Compound	Space group	Case	Functional	Remark	Result	measured
CaIn2Te4	I4/m	-	HSE06 hybrid DFT	-	average volume per atom 38 Å³ per atom	-
AgLuSrSe3	Cmcm	-	PET-OMAD-S (machine-learned potential)	without LO-TO splitting	top zone-centre optical mode 183 cm⁻¹	-
SrRaS2	R-3m	-	PET-MAD-S 1.6+D3(BJ) (machine-learned potential)	-	average volume per atom 31 Å³ per atom	-
PdSr2O4	Cmmm	-	SevenNet-l3i5 (machine-learned potential)	-	bulk modulus 84 GPa	-
MgGeSb2O8	C2/m	-	r2SCAN meta-GGA	-	average volume per atom 12 Å³ per atom	-
WCr3Sb8	P422	biaxially strained by -1.2% in the (110) plane	optPBE-vdW	-	magnetization M 0.6 μ_B/atom	-
Ag3K2RbSb2	R-3m	-	GGA-PBEsol	-	formation energy from the elements -0.3 eV atom⁻¹	-
Cu4PtIrMg2	I4/mmm	-	MS-B86bl	-	electronic DOS in a window of about ±0.2 eV centered on the Fermi energy 0.348 states/eV per atom	-
MgO	P3m1	shear strain of +1.2% between the [1-100] and [11-20] directions	r2SCAN meta-GGA	-	strain energy 0.257 meV per atom; τ 0.580 GPa	-
trirutile Bi2MgO6	-	biaxially strained by +1% in the (001) plane	HSE06 hybrid DFT	-	calculated band-gap energy 1.2 eV	Bi2MgO6 (P42/mnm): optical gap = 1.8 eV (at an unstated temperature, on a degenerate n-type polycrystal)
CaSr3BaO5	Cm	-	r2SCAN meta-GGA	doubtful	directionally averaged hole effective mass (harmonic mean) 1.812 m_0	-
IrSF	P3m1	external pressure of 6 GPa	GW (G₀W₀@r2SCAN)	-	calculated band-gap energy 2.1 eV	-
ZnK2RbCsAs2	R3m	-	GGA-PBEsol	-	directionally averaged hole effective mass (harmonic mean) 1.359 m_0	-
RbLiTeBr6	P312	-	WC	-	calculated minimum direct energy gap 2.640 eV	-
GeHf3C3Sn	Pmm2	-	rVV10	-	electronic DOS in a window of about ±0.2 eV centered on the Fermi energy 0.459 states/eV per atom	-
SnGe	P-6m2	+1.5% uniaxial strain along [0001], other dimensions held	DFT-LDA	-	electronic DOS in a window of about ±0.2 eV centered on the Fermi energy 0.042 states/eV per atom; strain energy 2.432 meV per atom; longitudinal stress in uniaxial tension (+) or compression (−) 1.876 GPa	-
GaGe5	P-6m2	-	HSE06 hybrid DFT	-	electronic DOS in a window of about ±0.2 eV centered on the Fermi energy 0.434 states/eV per atom	-
TaWTi2C4	R3m	-	HSE06 hybrid DFT	-	electronic DOS in a window of about ±0.2 eV centered on the Fermi energy 0.261 states/eV per atom	-
GaIr2Zr	P4/mmm	-	r2SCAN meta-GGA	doubtful	avg. Fermi velocity vF 6.174 10⁵ m/s	-
MoBaF6	R-3m	-	HSE06 hybrid DFT	-	largest local spin magnetic moment μ_spin 1.734 μB	-
Ca2Ba2SiGeO8	Pm	-	HSE06 hybrid DFT	-	formation energy from the elements -2.8 eV atom⁻¹	-
cubic ZnSe	-	uniaxial strain ∥ [110]: +2.25%	CHGNet 0.3.0 (machine-learned potential)	-	average volume per atom 24 Å³ per atom	unstrained ZnSe (F-43m): volume = 22.55 Å³/atom (diffraction)
AuSr2	Pnnm	-	MACE-MPA-0 (machine-learned potential)	-	average volume per atom 42 Å³ per atom	-
GaMnSi	I4/mmm	-	HSE12s	-	average volume per atom 13 Å³ per atom	-